{"formula": "NaAu3Se2", "sg": "P-3m1, #164", "xc": "GW (G₀W₀@LDA)", "calculated min. direct gap [eV]": 1.591}
{"formula": "pyrochlore lead pyrotantalate", "sg": "Fd-3m, #227", "xc": "HSE06@PBE", "calculated min. direct gap [eV]": 3.116}
{"formula": "CsPbCl2Br perovskite", "sg": "P4/mmm, #123", "case": "uniaxial strain ε = -2% along [100]", "xc": "GW (G₀W₀@PBE)", "calculated min. direct gap [eV]": 2.562, "experiment": "unstrained CsPbCl2Br (alloy, Pnma): band gap = 2.88 eV"}
{"formula": "thallium gallium disulfide (TlGaS2)", "sg": "P-6m2, #187", "xc": "PBEsol+D3", "calculated min. direct gap [eV]": 0.223, "experiment": "TlGaS2 (monoclinic, C2/c): smallest direct gap = 2.62 eV (single crystal, low temperature, exciton peak plus estimated exciton binding energy, exciton absorption)"}
{"formula": "GaAl2N3", "sg": "P3m1, #156", "case": "ordered P3m1 structure with 33% unlike-atom pairs", "xc": "HSE06@PBE", "calculated min. direct gap [eV]": 4.484, "experiment": "GaAl2N3 (alloy, P63mc): band gap = 4.87 eV (film, optical transmittance and reflectance)"}
{"formula": "ScInGa2O6", "sg": "R3", "case": "+1.6% biaxial strain in the (0001) plane", "xc": "PBEsol", "calculated min. direct gap [eV]": 2.429}
{"formula": "baddeleyite-type NbNO", "sg": "P21/c", "case": "+3% biaxial strain in the (001) plane, other dimensions held", "xc": "PBEsol", "calculated min. direct gap [eV]": 1.620, "experiment": "NbNO (P21/c): optical gap = 2.1 eV (at an unstated temperature, on a film)"}
{"formula": "Sr2ZrSnO6", "sg": "P4/mmm", "xc": "LDA", "calculated min. direct gap [eV]": 2.582}